crystal & symmetry & system & theory & remark & highest-frequency Γ mode without LO–TO splitting [cm^-1] & expt. \\
\hline
delafossite copper indium oxide & R3̄m & (112̄0) plane strained biaxially by +2.25% & DFT (PBEsol) & without LO-TO splitting & 617 & unstrained CuInO2 (3-layer polytype, R-3m): highest zone-centre phonon 678 cm⁻¹ (powder, Raman) \\
HfMoN2 & P-6 & - & PET-OMat-S (machine-learned potential) & without LO-TO splitting & 674 & - \\
LiSbO3 & R-3 & on the lattice of LiBiO3 & r2SCAN meta-GGA & without LO-TO splitting & 614 & - \\
rocksalt scandium mononitride & - & - & SCAN & without LO-TO splitting & 312 & ScN (Fm-3m): highest zone-centre phonon 340.7 cm⁻¹ (film, spectroscopic ellipsometry) \\
trigonal ordered W₀.₅Mo₀.₅S₁.₅Te₀.₅ & P3m1 & (0001) plane strained biaxially by +1.5% & PBE+D3(BJ) & without LO-TO splitting & 441 & - \\
rhombohedral In₆P₅As & R3 & - & SevenNet-0 (machine-learned potential) & without LO-TO splitting & 318 & - \\
tetragonal strontium orthostannate (Sr₂SnO₄) & I4/mmm & cell parameters taken from Sr₂TiO₄ & DFT (PBEsol) & without LO-TO splitting & 902 & - \\
orthorhombic indium monotelluride (InTe) & Pnnm & - & DFT (PBEsol) & without LO-TO splitting & 183 & - \\
ThSb & Pm-3m & - & PBEsol+SOC & without LO-TO splitting & 122 & - \\
tetragonal intermetallic RuAl₂ & I4/mmm & -1.5% [100] uniaxial strain, lateral dimensions fixed & DFT (PBEsol) & without LO-TO splitting & 458 & - \\
MgFePd & Imma & - & PET-OMat-S (machine-learned potential) & without LO-TO splitting & 303 & - \\
YSc2InN4 & P4mm & -2.25% biaxial strain in the (001) plane & r2SCAN meta-GGA & without LO-TO splitting & 604 & - \\